First-principles data

## Ti3Co5Ga3 (space group P3m1, #156)
PBE results
volume: 13 Å³ per atom

## potassium dicyanamide (space group Cm, #8)
r2SCAN+rVV10 results
volume: 13 Å³ per atom
measured: KC2N3 (P21/c): volume = 15.18 Å³/atom (diffraction)

## S18Cl2 (space group C2, #5)
r2SCAN+D4 results
volume: 28 Å³ per atom

## Ba2LaIrO6 (space group C2/m)
HSE06 results
volume: 16 Å³ per atom

## Hf6Re (space group P63/mmc)
r2SCAN results
volume: 22 Å³ per atom

## Ba2LaNiO5 (space group Ima2, #46)
r2SCAN+U results
volume: 16 Å³ per atom

## CaP2O4F4 (space group C2/c, #15)
r2SCAN+rVV10 results
volume: 13 Å³ per atom

## K2GeBr6 (space group Fm-3m, #225)
r2SCAN+rVV10 results
volume: 30 Å³ per atom

## CsNi3F12 (space group P-3, #147)
r2SCAN+U results
volume: 14 Å³ per atom

## MnNiAs (space group P4/nmm)
r2SCAN+rVV10 results
volume: 14 Å³ per atom

## LiTl2FeCl6 (space group Fm-3m, #225)
r2SCAN+U+rVV10 results
volume: 23 Å³ per atom

## K3Bi (space group P63/m)
r2SCAN+rVV10 results
volume: 52 Å³ per atom
measured: K3Bi (P63/mmc): volume = 45.17 Å³/atom (diffraction)

## CoZn (space group P4/mmm)
r2SCAN results
volume: 12 Å³ per atom

## Cs5Ni4O9 (space group Imm2)
r2SCAN results
volume: 23 Å³ per atom

## Sr2CrRuO6 (space group Fm-3m)
PBE results
volume: 12 Å³ per atom

## YPtGe (space group P63/mmc, #194)
r2SCAN results
volume: 20 Å³ per atom

## Na2Ba2La4O9 (space group R-3m)
r2SCAN results
volume: 17 Å³ per atom

## (PH4)(H2PO2) (space group Cmme, #67)
r2SCAN+D4 results
volume: 9 Å³ per atom

## Sr2(CO3)(SO3) (space group Pm, #6)
r2SCAN results
volume: 14 Å³ per atom

## V4NF5 (space group C2, #5)
r2SCAN+U results
volume: 12 Å³ per atom

## ZnIn2S4 (space group Cmmm)
PBE results
volume: 22 Å³ per atom
measured: ZnIn2S4 (R3m): volume = 22.90 Å³/atom (diffraction)

## CsVF3 (space group P63/mmc)
PBE+U results
volume: 20 Å³ per atom

## BaSeS (space group Cc)
r2SCAN results
volume: 32 Å³ per atom

## Cs2AgScI6 (space group Fm-3m, #225)
r2SCAN results
volume: 42 Å³ per atom